First-principles data

Formula, Space group, System, Theory, Result, expt.
3R-niobium disulphide, -, -, r2SCAN+D3(BJ), lattice constant a 3.333 Å; lattice constant c 18.19 Å; density 4.471 g/cm³; mean distance to the nearest neighbour 2.472 Å; mean spacing of the layers 6.063 Å, "a = 3.33, c = 17.81 Å (rhombohedral), density 4.4 g/cm³ (rhombohedral, 298 K)"
NbTi3CN3, Cm, -, PBEsol, lattice constant a 10.03 Å; lattice constant b 3.019 Å; lattice constant c 5.240 Å; density 6.178 g/cm³; mean distance to the nearest neighbour 2.109 Å; β of the conventional cell 100.1 °, -
antimony oxysulfide, C2/m, -, r2SCAN+D3(BJ), lattice constant a 10.96 Å; lattice constant b 4.030 Å; lattice constant c 10.11 Å; density 4.930 g/cm³; mean distance to the nearest neighbour 2.285 Å; β of the conventional cell 102.4 °, density 4.68 g/cm³ (kermesite)
zinc-blende SiGe, F-43m, -, PBE, lattice constant a 5.613 Å, -
HfTiO4, Pmma, -, PBE, lattice constant a 3.920 Å; lattice constant b 3.904 Å; lattice constant c 10.14 Å; density 6.214 g/cm³; mean distance to the nearest neighbour 1.996 Å; shortest distance between two atoms 1.956 Å, HfTiO4 (Pbcn): density 7.21 g/cm³
Ti3WAl8, Amm2, "V substituting for Ti (site 2 of 3), 1 in 9", PBEsol, lattice constant a 7.850 Å; lattice constant b 3.878 Å; lattice constant c 12.00 Å; mean distance from the doped site to its 12 nearest neighbours 2.778 Å; change in volume per atom -0.710 %, -
Ca2AsCl, P3m1, "Se-on-Cl substitution, substituted fraction x = 1/9", r²SCAN, lattice constant a 4.336 Å; lattice constant c 7.374 Å; mean distance from the doped site to its 4 nearest neighbours 2.871 Å; change in volume per atom -0.075 %, -
GeSi3O8, Immm, "Al substituting for Si (site 1 of 2), 1 in 9", PBEsol, lattice constant a 5.491 Å; lattice constant b 6.000 Å; lattice constant c 6.076 Å; mean distance from the doped site to its 6 nearest neighbours 1.872 Å; change in volume per atom 1.177 %, -
TiSi3O8, Immm, "N-on-O substitution (site 2 of 3), substituted fraction x = 1/24", PBEsol, lattice constant a 5.524 Å; lattice constant b 6.032 Å; lattice constant c 6.164 Å; mean distance from the doped site to its 3 nearest neighbours 1.858 Å; change in volume per atom 0.697 %, -
BeZnO2, Pmn21, "Ga substituting for Zn, under -2% of biaxial strain in the (001) plane (on the ordered crystal's own axes), 25% Ga", PBE, lattice constant a 2.878 Å; lattice constant b 5.294 Å; lattice constant c 4.871 Å; mean distance from the doped site to its 4 nearest neighbours 1.945 Å; change in volume per atom 1.419 %, -
tungsten molybdenum sulfide WMoS4, P-6m2, "In-on-Mo substitution, doped at 1 in 4, biaxially strained by +3% in the (0001) plane", PBE+D3(BJ), lattice constant a 3.245 Å; lattice constant c 11.94 Å; mean distance from the doped site to its 6 nearest neighbours 2.549 Å; change in volume per atom -0.452 %, -
WNbGe2Si2, Amm2, -, PBE, lattice constant a 4.688 Å; lattice constant b 4.690 Å; lattice constant c 8.218 Å; density 8.789 g/cm³; mean distance to the nearest neighbour 2.693 Å; shortest distance between two atoms 2.690 Å, -
monoclinic silver(I) telluride, -, -, PBEsol, lattice constant a 7.829 Å; lattice constant b 4.405 Å; lattice constant c 8.987 Å; density 8.711 g/cm³; mean distance to the nearest neighbour 2.822 Å; β of the conventional cell 122.4 °, "a = 8.162, b = 4.467, c = 8.973 Å (monoclinic beta phase, P21/c setting, on the paper's own axes), density 8.4 g/cm³ (hessite)"
gallium aluminum phosphide GaAl5P6, Cm, "Sn-on-P substitution (site 2 of 6), substituted fraction x = 1/18", PBE, lattice constant a 14.59 Å; lattice constant b 3.904 Å; lattice constant c 9.351 Å; mean distance from the doped site to its 4 nearest neighbours 2.611 Å; change in volume per atom 2.177 %, -
gold monobromide, P4_2/ncm, "Cd-on-Au substitution, substituted fraction x = 1/16", PBE+D3(BJ), lattice constant a 4.192 Å; lattice constant c 12.59 Å; mean distance from the doped site to its 2 nearest neighbours 2.885 Å; change in volume per atom 1.236 %, -
gallium aluminum arsenide Ga3AlAs4, Pmm2, "Ge-on-Ga substitution (site 2 of 2), substituted fraction x = 1/12", PBEsol, lattice constant a 4.038 Å; lattice constant b 8.069 Å; lattice constant c 5.705 Å; mean distance from the doped site to its 4 nearest neighbours 2.510 Å; change in volume per atom 0.976 %, -
Ge3Si5, P1, "In-on-Si substitution (site 5 of 5), substituted fraction x = 1/20", PBEsol, lattice constant a 3.944 Å; lattice constant b 6.433 Å; lattice constant c 7.385 Å; mean distance from the doped site to its 4 nearest neighbours 2.537 Å; change in volume per atom 1.744 %, -
Al2AsSb, P-4m2, -, PBEsol, lattice constant a 4.190 Å; lattice constant c 5.926 Å, -
GeSi2N4, Imma, "Al substituting for Ge, 1 in 4", PBEsol, lattice constant a 5.608 Å; lattice constant b 5.547 Å; lattice constant c 7.926 Å; mean distance from the doped site to its 6 nearest neighbours 1.965 Å; change in volume per atom -0.469 %, -
Ti2Cl3Br3, R3, -, PBE+D3(BJ), lattice constant a 6.150 Å; lattice constant c 18.09 Å; density 3.715 g/cm³; mean distance to the nearest neighbour 2.475 Å; mean spacing of the layers 6.029 Å, -
perovskite potassium magnesium trifluoride, Pm-3m, -, PBEsol, lattice constant a 3.985 Å; density 3.160 g/cm³; mean distance to the nearest neighbour 2.157 Å; mean distance from K to its 12 nearest neighbours 2.817 Å, "a = 3.978 Å, density 3.15 g/cm³ (perovskite)"
TaWSi2C4, P3m1, "N substituting for C (next to 3 Si and 1 Ta), 1 in 16", r²SCAN, lattice constant a 3.147 Å; lattice constant c 11.05 Å; mean distance from the doped site to its 4 nearest neighbours 1.990 Å; change in volume per atom -0.691 %, -
rock-salt CaS, Fm-3m, -, PBEsol, lattice constant a 5.641 Å, a = 5.697 Å
Cd2SSe, P1, "As substituting for S (site 1 of 3), 1 in 6", PBEsol, lattice constant a 4.221 Å; lattice constant b 7.298 Å; lattice constant c 11.20 Å; mean distance from the doped site to its 4 nearest neighbours 2.582 Å; change in volume per atom 0.844 %, -
BC2N, P2221, "P substituting for N, under -0.8% of biaxial strain in the (010) plane, 1 in 8", PBEsol, lattice constant a 3.553 Å; lattice constant b 3.719 Å; lattice constant c 3.559 Å; mean distance from the doped site to its 4 nearest neighbours 1.751 Å; change in volume per atom 2.222 %, -
Zr2CN, R-3m, -, PBEsol, lattice constant a 3.262 Å; lattice constant c 15.99 Å; density 7.047 g/cm³; mean distance to the nearest neighbour 2.304 Å; shortest distance between two atoms 2.301 Å, -
In6AsSb5, P3m1, "Sn-on-Sb substitution (site 4 of 5), x_Sn = 20%", r²SCAN, lattice constant a 4.576 Å; lattice constant c 22.58 Å; mean distance from the doped site to its 4 nearest neighbours 2.839 Å; change in volume per atom 0.030 %, -
SbGaSe2Te, R3m, "Pb-on-Sb substitution, substituted fraction x = 1/7", PBE+D3(BJ), lattice constant a 3.925 Å; lattice constant c 28.24 Å; mean distance from the doped site to its 6 nearest neighbours 3.025 Å; change in volume per atom 0.498 %, -
gallium aluminum nitride Ga2AlN3, P3m1, "Zn-on-Al substitution (site 2 of 2), x_Zn = 16.7%", PBEsol, lattice constant a 3.164 Å; lattice constant c 15.44 Å; mean distance from the doped site to its 4 nearest neighbours 2.019 Å; change in volume per atom 0.775 %, -
SnSi2Ge3, P3m1, -, PBE, lattice constant a 4.104 Å; lattice constant c 10.10 Å, -
SnSi7C8, R3m, "N-on-C substitution (site 7 of 8), x_N = 4.17%", PBEsol, lattice constant a 3.132 Å; lattice constant c 61.88 Å; mean distance from the doped site to its 4 nearest neighbours 2.018 Å; change in volume per atom -0.555 %, -
zirconium tantalum carbide ZrTa2C3, P2_1/m, -, PBEsol, lattice constant a 5.531 Å; lattice constant b 3.185 Å; lattice constant c 7.803 Å; density 11.82 g/cm³; mean distance to the nearest neighbour 2.233 Å; β of the conventional cell 90.12 °, -